DFT results

## titania(B), -1.6% isotropic strain within the (001) plane
GFN1-xTB (tight binding) results
energy relative to the unstrained cell: 5.308 meV/atom
mean in-plane stress, positive in tension: -5.160 GPa

## As<sub>2</sub>Ga<sub>3</sub>Sb (I-4m2), cell parameters taken from Al<sub>3</sub>As<sub>2</sub>Sb
DFT-LDA results
elastic constant C44: 49.54 GPa
Poisson's ratio (Hill average): 0.239
longitudinal speed of sound in a polycrystal: 4.596 km/s
transverse speed of sound in a polycrystal: 2.692 km/s
elastic Debye temperature: 307.0 K

## AuO<sub>2</sub>Y (P6<sub>3</sub>/mmc), +3% isotropic strain within the (0001) plane
DFT (PBE) results
lowest optical phonon at the zone centre (negative if imaginary): 23.91 cm⁻¹
mean electronic relative permittivity: 5.248
long-wavelength refractive index (mean over directions): 2.291
birefringence (extraordinary less ordinary index): -0.061

## Ge<sub>2</sub>PbSi (P1), P1-type order, 58% pairs of dissimilar atoms
revTPSS results
remark: doubtful: it includes the strain energy of another functional's geometry
formation energy: 0.26 eV per atom

## CrMoN2 (P-3m1), -3% biaxial strain in the (10-10) plane
DFT-LDA results
remark: doubtful
density of states within about 0.2 eV of the Fermi level: 0.664 states/eV per atom
mean Fermi velocity: 4.279 10⁵ m/s

## Zn4GeSiO8 (I-4), +1.5% uniaxial strain along [001]
rigid-ion Morse (force field) results
volume: 11.7 Å³ per atom

## HfZrO4 (P-4m2), +1.6% biaxial strain in the (001) plane
DFT (PBEsol) results
remark: doubtful
static dielectric constant: 178.5
measured: Hf0.5Zr0.5O2 (orthorhombic Pca2_1 (ferroelectric), Pca21): static permittivity = 32 (film, 10 nm, 300 K, capacitance-electric field measurement)

## AlGaN<sub>2</sub> (P3m1), -3% isotropic strain within the (11-20) plane
r2SCAN meta-GGA results
volume: 10.5 Å³ per atom

## Li4CoF7 (F-43m), +1.5% biaxial strain in the (001) plane, other dimensions held
DFT (PBE) results
remark: doubtful
net magnetic moment: 0.33 μB per atom

## BGa<sub>2</sub>P<sub>3</sub> (Imm2), +3% biaxial strain parallel to (001), zero out-of-plane strain
DFT (PBEsol) results
remark: doubtful
static dielectric constant: 12.8

## Ge<sub>2</sub>MnMo (P2<sub>1</sub>)
MACE-MPA-0 (machine-learned potential) results
lowest optical phonon at the zone centre (negative if imaginary): 87.76 cm⁻¹

## Cd<sub>2</sub>HgSeTe<sub>2</sub> (I-4m2)
revPBE+D3(BJ) results
elastic constant C44: 16.39 GPa
Poisson's ratio (Hill average): 0.384
longitudinal speed of sound in a polycrystal: 3.058 km/s
transverse speed of sound in a polycrystal: 1.329 km/s
elastic Debye temperature: 140.2 K

## SrN<sub>2</sub> (strontium pernitride) (I4/mmm)
RPBE results
volume: 16.3 Å³ per atom

## Ga<sub>4</sub>SSe<sub>3</sub> (P3m1), +1% isotropic strain within the (0001) plane
PBE+D3(BJ) results
lattice constant a: 3.775 Å
lattice constant c: 15.63 Å
density: 4.717 g/cm³
mean distance to the nearest neighbour: 2.451 Å
shortest distance from S to its first shell of neighbours: 2.405 Å
longest distance from S to its first shell of neighbours: 2.405 Å

## TaV3O8 (Cmmm), +1.6% biaxial strain in the (100) plane
DFT (PBEsol) results
volume: 10.5 Å³ per atom

## C<sub>6</sub>Si<sub>5</sub>Sn (P3m1), +1.2% isotropic strain within the (0001) plane
DFT (PBE) results
strain normal to the (0001) plane: -0.263 %

## Sb<sub>4</sub>Se<sub>3</sub>Te<sub>3</sub> (Pmn2<sub>1</sub>), +1% biaxial strain parallel to (010), zero out-of-plane strain
DFT-LDA results
hole mass (harmonic mean over directions): 0.677 m_e

## CeGa<sub>2</sub>Pd<sub>2</sub> (P4/nmm), -0.75% isotropic strain within the (110) plane
DFT (PBEsol) results
remark: doubtful: the average over energy may be far from the value at the Fermi level itself, and can even change the other way
density of states within about 0.2 eV of the Fermi level: 1.599 states/eV per atom

## CPbY<sub>3</sub> (Pm-3m)
SCAN results
density of states within about 0.2 eV of the Fermi level: 0.457 states/eV per atom

## SiO<sub>2</sub> (silicon dioxide) (P2<sub>1</sub>3)
rigid-ion Morse (force field) results
volume: 14.2 Å³ per atom
measured: volume = 15.29 Å³/atom (diffraction)

## Al<sub>2</sub>HfO<sub>6</sub>Pb (I-42m), 10 GPa
DFT (PBE) results
calculated smallest direct gap: 3.277 eV

## SnTe<sub>4</sub>W (P-6m2)
r2SCAN meta-GGA results
remark: doubtful: it includes the strain energy of another functional's geometry
formation energy: 0.05 eV per atom

## HfO<sub>6</sub>Sr<sub>2</sub>Zr (P4/mbm), +2.4% isotropic strain within the (001) plane
HSE06@PBE results
calculated band gap: 5.52 eV

## GeSi3O8 (C2/m)
r²SCAN+D3(BJ) results
hole mass (harmonic mean over directions): 1.258 m_e

## CaMn<sub>2</sub>O<sub>5</sub>Sr (Pmmm)
DFT (PBEsol) results
net magnetic moment: 0.76 μB per atom

## InGaS3 (R32)
MACE-MPA-0 (machine-learned potential) results
bulk modulus: 80 GPa

## AlS (aluminium monosulfide) (P6<sub>3</sub>mc)
PBE+D3(BJ) results
volume: 21.4 Å³ per atom

## BaHfO<sub>6</sub>SrTi (Pmmm)
PBEsol+U results
calculated band gap: 2.68 eV

## ScYAl2O6 (P-3m1)
DFT (PBEsol) results
calculated band gap: 3.68 eV

## Bi<sub>3</sub>SSbTe<sub>5</sub> (P1), strained +0.75% in shear between [010] and [100]
r²SCAN+D3(BJ) results
mean distance to the nearest neighbour: 2.934 Å
shortest distance from S to its first shell of neighbours: 2.545 Å
longest distance from S to its first shell of neighbours: 2.862 Å

## CrHfSb<sub>2</sub> (P-3m1), cell parameters taken from TiCrSb<sub>2</sub>
DFT (PBEsol) results
calculated band gap: 0.00 eV

## wurtzite tin monocarbide (P6<sub>3</sub>mc), input structure: wurtzite (B4)
HSE03 results
calculated smallest direct gap: 1.584 eV